| compound | symmetry | system | theory | remark | result | experiment |
|---|---|---|---|---|---|---|
| wurtzite MgO | P63mc | - | LDA | - | average high-frequency dielectric constant 3.042 | MgO (cubic, Fm-3m): electronic permittivity = 2.964 |
| c-zirconium(IV) nitride | I-43d, #220 | - | PBEsol | doubtful | average high-frequency dielectric constant 13.25; directionally averaged long-wavelength refractive index 3.640 | Zr3N4 (phase not stated): refractive index = 3.2 |
| β-silver mercury iodide | - | (001) in-plane biaxial strain of +2.4%, no out-of-plane cell relaxation | PBEsol | doubtful | average high-frequency dielectric constant 5.786; directionally averaged long-wavelength refractive index 2.405 | - |
| CuAu-ordered Ga2PAs | P-4m2 | -0.5% biaxial strain in the (001) plane | PBE | doubtful | average high-frequency dielectric constant 12.70 | - |
| trigonal Rb<sub>2</sub>PtC<sub>2</sub> | P-3m1, #164 | lattice parameters set to K<sub>2</sub>PtC<sub>2</sub> values | PBE | doubtful | average high-frequency dielectric constant 7.257; directionally averaged long-wavelength refractive index 2.694 | - |
| trigonal ZrSiC<sub>2</sub> | P3m1, #156 | - | r²SCAN+D3(BJ)-ATM | doubtful | average high-frequency dielectric constant 12.76; directionally averaged long-wavelength refractive index 3.572 | - |
| rock-salt cesium chloride | Fm-3m, #225 | - | PBE+D4 | - | average high-frequency dielectric constant 2.472 | CsCl (Pm-3m): electronic permittivity = 2.6 (square of refractive index) |
| trigonal PbSiC<sub>2</sub> | P3m1, #156 | - | PBEsol | doubtful | average high-frequency dielectric constant 10.64; directionally averaged long-wavelength refractive index 3.261 | - |
| orthorhombic B<sub>3</sub>Sb<sub>2</sub>As | Imm2, #44 | (001) in-plane biaxial strain of +1.5%, no out-of-plane cell relaxation | PBEsol | doubtful | average high-frequency dielectric constant 11.31; directionally averaged long-wavelength refractive index 3.364 | - |
| cubic tin disulfide | Fd-3m, #227 | - | PBE+D3(BJ) | doubtful | average high-frequency dielectric constant 7.367 | SnS2 (P-3m1): electronic permittivity = 7.6 (in the basal plane) |
| B1 lithium chloride | - | - | LDA | - | average high-frequency dielectric constant 3.101; directionally averaged long-wavelength refractive index 1.761; birefringence n<sub>∥</sub> − n<sub>⊥</sub> relative to the optic axis 0.000 | electronic permittivity = 2.76 (square of refractive index, labelled sodium D line), refractive index = 1.662 (NaCl type, at 589 nm, 291 K) |
| orthorhombic CdZnTe<sub>2</sub> | Pmn2<sub>1</sub>, #31 | - | PBE | doubtful | average high-frequency dielectric constant 9.054; directionally averaged long-wavelength refractive index 3.009 | - |
| monoclinic Mg<sub>5</sub>Zn<sub>2</sub>O<sub>7</sub> | C2/m, #12 | uniaxially strained by +3% along [010] | r²SCAN+D4 | - | average high-frequency dielectric constant 3.443; directionally averaged long-wavelength refractive index 1.855 | - |
| trigonal InAlN<sub>2</sub> | P3m1, #156 | uniaxially strained by -4.5% along [0001], zero transverse strain | PBEsol | doubtful | average high-frequency dielectric constant 5.936 | - |
| monoclinic sodium hydroxide | P2<sub>1</sub>/m, #11 | (001) in-plane biaxial strain of +2%, no out-of-plane cell relaxation | PBE+D4 | - | average high-frequency dielectric constant 2.389; directionally averaged long-wavelength refractive index 1.546 | unstrained NaOH (orthorhombic, Cmcm): refractive index = 1.457 (at 589 nm, least principal value) |
| monoclinic Cu<sub>2</sub>GaAlO<sub>4</sub> | P2/m, #10 | lattice parameters set to Cu<sub>2</sub>InAlO<sub>4</sub> values | PBEsol | doubtful | average high-frequency dielectric constant 5.562; directionally averaged long-wavelength refractive index 2.358 | - |